In experiments on FeAs2 (Pnnm), the Debye temperature is 510 K (single crystal, calorimetric, specific heat). Within MACE-MPA-0+D3(BJ) (machine-learned potential), FeAs2 (No. 58) is found to have a Hill shear modulus of 116.5 GPa, a Young's modulus (Voigt–Reuss–Hill average) of 283.0 GPa, a Poisson's ratio (Voigt–Reuss–Hill average) of 0.215, a v_L (polycrystal) of 6.362 km s⁻¹, a polycrystalline transverse sound velocity of 3.834 km s⁻¹ and a Debye characteristic temperature from elastic data of 519.2 K. Within PET-OMat-S (machine-learned potential), ScNbNi2 (No. 6) is found to have a Hill shear modulus of 36.95 GPa, a Young's modulus (Voigt–Reuss–Hill average) of 101.8 GPa, a Poisson's ratio (Voigt–Reuss–Hill average) of 0.378, a v_L (polycrystal) of 5.216 km s⁻¹, a polycrystalline transverse sound velocity of 2.314 km s⁻¹ and a Debye characteristic temperature from elastic data of 312.8 K. Within PET-OMat-S (machine-learned potential), MnPtNi (No. 156) (remark: not the ground state) is found to have a Hill shear modulus of 54.46 GPa, a Young's modulus (Voigt–Reuss–Hill average) of 144.0 GPa, an elastic stiffness c11 of 224.4 GPa, an elastic stiffness c12 of 77.45 GPa, an elastic stiffness c13 of 87.03 GPa and an elastic stiffness c33 of 267.9 GPa. Tl2PbSe3 (No. 12) was studied in PET-OMAD-S (machine-learned potential), where its Hill shear modulus equals 10.30 GPa and its Young's modulus (Voigt–Reuss–Hill average) equals 28.75 GPa.